First-principles data

compound & space group & case & functional & cell volume per atom [Å^3/atom] & experiment \\
\hline
Sr4TiSnO8 & C2/m & - & r2SCAN+D3(BJ)-ATM & 14.1 & - \\
RbPbIrH6 & P3m1 & - & r2SCAN & 14.4 & - \\
Ga2AsSb & P3m1 & +2.4% uniaxial strain along [11-20] & LDA & 25.3 & - \\
La2GdPb9 & P-3m1 & - & r2SCAN & 29.8 & - \\
C1 Hf2 N3 Ti2 & Pmmm & - & r2SCAN & 10.8 & - \\
Br7 Ca2 I1 Sr2 & Cm & - & rVV10 & 35.7 & - \\
K2AlInTe4 & I-42m & - & BEEF-vdW & 35.6 & - \\
B2 TiRu & Pm-3m & -1.5% uniaxial strain along [111] & r2SCAN+SOC & 14.3 & unstrained TiRu (Pm-3m): volume = 14.47 Å³/atom (diffraction) \\
Mg2BiS & R-3m & - & HSE06 & 22.0 & - \\
Cd5 Mg1 S4 Se1 Te1 & Cm & - & WC & 26.2 & - \\
Br1 H3 Sr2 & P$\bar{3}$m1 & - & optPBE-vdW & 18.4 & - \\
chalcopyrite ZnGeAs2 & I-42d & - & PBEsol & 22.4 & volume = 22.40 Å³/atom (diffraction) \\
Cd3 Hg2 Se3 Te2 & Cm & - & Stillinger-Weber (force field) & 30.1 & - \\
WMoPtAl & F-43m & - & EAM (force field) & 16.5 & - \\
Pd3 Rb2 Se4 & Fmmm & - & SevenNet-l3i5 (machine-learned potential) & 29.0 & - \\
Al1 As2 Ga4 P3 & R3m & ε$_{biax}$ = +1.5% in the (10$\bar{1}$0) plane & PBEsol & 21.6 & - \\